{"formula": "ScPt5P", "sg": "P4/mmm, No. 123", "xc": "r2SCAN", "remark": "metallic, and in good metals electrons carry most of the heat", "electronic thermal conductivity by Wiedemann Franz at 300 K [W/(m K)]": 45, "bulk over shear modulus": 2.88, "longitudinal sound speed [km/s]": 4.53, "transverse sound speed [km/s]": 2.21, "mean sound speed [km/s]": 2.48, "Debye temperature [K]": 296, "minimum lattice thermal conductivity [W/(m K)]": 0.80}
{"formula": "CaAu2Al", "sg": "P63/mmc, No. 194", "xc": "r2SCAN", "remark": "metallic, and in good metals electrons carry most of the heat", "electronic thermal conductivity by Wiedemann Franz at 300 K [W/(m K)]": 51, "bulk over shear modulus": 1.86, "longitudinal sound speed [km/s]": 3.52, "transverse sound speed [km/s]": 1.97, "mean sound speed [km/s]": 2.19, "Debye temperature [K]": 238, "minimum lattice thermal conductivity [W/(m K)]": 0.55}
{"formula": "L10 PtZn", "sg": "P4/mmm, No. 123", "xc": "r2SCAN", "remark": "metallic, and in good metals electrons carry most of the heat", "electronic thermal conductivity by Wiedemann Franz at 300 K [W/(m K)]": 230, "bulk over shear modulus": 2.76, "longitudinal sound speed [km/s]": 4.39, "transverse sound speed [km/s]": 2.17, "mean sound speed [km/s]": 2.43, "Debye temperature [K]": 300, "minimum lattice thermal conductivity [W/(m K)]": 0.83}
{"formula": "BaIn2", "sg": "Imma", "xc": "r2SCAN", "remark": "metallic, and in good metals electrons carry most of the heat", "electronic thermal conductivity by Wiedemann Franz at 300 K [W/(m K)]": 16, "bulk over shear modulus": 1.39, "longitudinal sound speed [km/s]": 3.30, "transverse sound speed [km/s]": 2.00, "mean sound speed [km/s]": 2.21, "Debye temperature [K]": 206, "minimum lattice thermal conductivity [W/(m K)]": 0.40}
{"formula": "ScPtIn", "sg": "P-62m, No. 189", "xc": "r2SCAN", "remark": "metallic, and in good metals electrons carry most of the heat", "electronic thermal conductivity by Wiedemann Franz at 300 K [W/(m K)]": 15, "longitudinal sound speed [km/s]": 4.08, "transverse sound speed [km/s]": 1.89, "mean sound speed [km/s]": 2.13, "Debye temperature [K]": 236, "minimum lattice thermal conductivity [W/(m K)]": 0.61}
{"formula": "Ni3Zn3Ga", "sg": "R-3m, No. 166", "xc": "r2SCAN", "remark": "metallic, and in good metals electrons carry most of the heat", "electronic thermal conductivity by Wiedemann Franz at 300 K [W/(m K)]": 47, "bulk over shear modulus": 2.86, "longitudinal sound speed [km/s]": 5.12, "transverse sound speed [km/s]": 2.50, "mean sound speed [km/s]": 2.81, "Debye temperature [K]": 356, "minimum lattice thermal conductivity [W/(m K)]": 1.0}
{"formula": "HfTe", "sg": "P4/nmm, No. 129", "xc": "r²SCAN+rVV10", "remark": "metallic, and in good metals electrons carry most of the heat", "electronic thermal conductivity by Wiedemann Franz at 300 K (r2SCAN) [W/(m K)]": 8.5, "bulk over shear modulus": 1.45, "longitudinal sound speed [km/s]": 3.18, "transverse sound speed [km/s]": 1.91, "mean sound speed [km/s]": 2.11, "Debye temperature [K]": 215, "minimum lattice thermal conductivity [W/(m K)]": 0.46}
{"formula": "FeSi", "sg": "Pm-3m, No. 221", "xc": "r2SCAN", "remark": "metallic, and in good metals electrons carry most of the heat", "electronic thermal conductivity by Wiedemann Franz at 300 K [W/(m K)]": 59, "bulk over shear modulus": 1.97, "longitudinal sound speed [km/s]": 8.16, "transverse sound speed [km/s]": 4.49, "mean sound speed [km/s]": 5.00, "Debye temperature [K]": 688, "minimum lattice thermal conductivity [W/(m K)]": 2.0, "observed": "FeSi (P213): Debye temperature = 690 K (from elastic constants, ultrasonic elastic constants)"}